* Ga$_2$AlAsSb$_2$ in Imm2, No. 44: r2SCAN longest Ga bond length in the first coordination shell 2.632 angstrom
* Ta$_2$Nb$_2$AsP$_3$ in C2, No. 5: PET-MAD-S 1.6 (machine-learned potential) formation energy -0.97 eV atom⁻¹
* Ge$_3$Si$_3$N$_8$ in R$\bar{3}$m, No. 166, +2.4% uniaxial deformation along [0001]: PBE computed lowest direct band-gap energy E$_{dir}$ 2.411 eV
* wurtzite ZnS in P6$_3$mc, No. 186: PET-OMat-S (machine-learned potential) atomic volume 20.2 Å^3/atom; vs experiment: volume 19.81 Å³/atom (diffraction)
* InGa2Al2N5 in Cm: PET-MAD-S 1.6+D3(BJ) (machine-learned potential) θ$_D$ from the mean sound velocity 645.4 K
* ScTaPd6 in P4/mmm: PET-OMat-S (machine-learned potential) formation energy -0.68 eV atom⁻¹
* SrPbHf$_2$O$_6$ in P4/mmm, No. 123: WC computed lowest direct band-gap energy E$_{dir}$ 3.184 eV
* ThWB$_4$ in Cmmm, No. 65: PBEsol formation energy -0.59 eV atom⁻¹
* Cu$_6$InSn in P4/mmm, No. 123, -0.5% (001) biaxial strain: PBE strain perpendicular to the (001) plane 0.573 %
* Ag$_3$Sb in P$\bar{6}$m2, No. 187, +1% (0001) biaxial strain: vdW-DF2 E$_{strain}$ 0.872 meV/atom, ⟨σ$_∥$⟩ (tension positive) 0.496 GPa
* RuWTi$_2$O$_8$ in Cm, No. 8: LDA atomic volume 11.8 Å^3/atom
* wilkmanite (Ni$_3$Se$_4$) in C2/m, No. 12, +3% (010) biaxial strain: LAK DOS within ~0.2 eV of E$_F$ 0.604 states/eV per atom
* Co$_4$GeSi$_3$ in R3, No. 146: PBEsol lattice constant a 6.254 angstrom, c 7.711 angstrom, theoretical density 7.488 g/cm^3, ⟨d$_{NN}$⟩ 2.312 angstrom
* Au$_2$O$_3$ in Fdd2, No. 43: PBE computed lowest direct band-gap energy E$_{dir}$ 1.259 eV
* FePdB in Cm, No. 8, constrained to the FeNiB lattice: PBE computed E$_g$ 0.00 eV
* HfSi$_5$N$_8$ in Pm, No. 6: PET-MAD-S 1.6 (machine-learned potential) (remark: without LO-TO splitting) ω$_{max}$(Γ) 1119 cm^-1
* Sr3SSe2 in P-6m2, on the lattice of Ca3SSe2: r²SCAN+D4 computed lowest direct band-gap energy E$_{dir}$ 2.786 eV
* Y6ScAlN8 in P2/m, +0.5% uniaxial strain along [100]: PET-MAD-S 1.6 (machine-learned potential) E$_{strain}$ 0.235 meV/atom, longitudinal stress in uniaxial tension (+) or compression (−) 1.109 GPa
* W$_2$MoS$_6$O$_3$ in Cmmm, No. 65, pressurized to 2 GPa: MACE-MPA-0 (machine-learned potential) atomic volume 22.3 Å^3/atom
* Cu$_3$TeS$_3$Cl in R3m, No. 160, +1.6% (0001) biaxial strain: r2SCAN computed E$_g$ 0.96 eV
* Hf$_5$ZrC$_2$N$_4$ in P$\bar{3}$m1, No. 164: r2SCAN (remark: doubtful: it includes the strain energy of another functional's geometry) formation energy -1.65 eV atom⁻¹
* Hf$_4$AlN$_3$ in P6$_3$/mmc, No. 194, -1% (0001) biaxial strain: PBEsol lattice constant a 3.133 angstrom, c 24.78 angstrom, theoretical density 12.34 g/cm^3, ⟨d$_{NN}$⟩ 2.305 angstrom, distance from hafnium to the closest atom in its first coordination shell 2.206 angstrom, longest Hf bond length in the first coordination shell 2.258 angstrom
* RhCo$_2$ in P$\bar{3}$m1, No. 164: PBE atomic volume 12.2 Å^3/atom
* Bi4S3Se3, sheet: PBE0@PBE VBM depth below vacuum 6.90 eV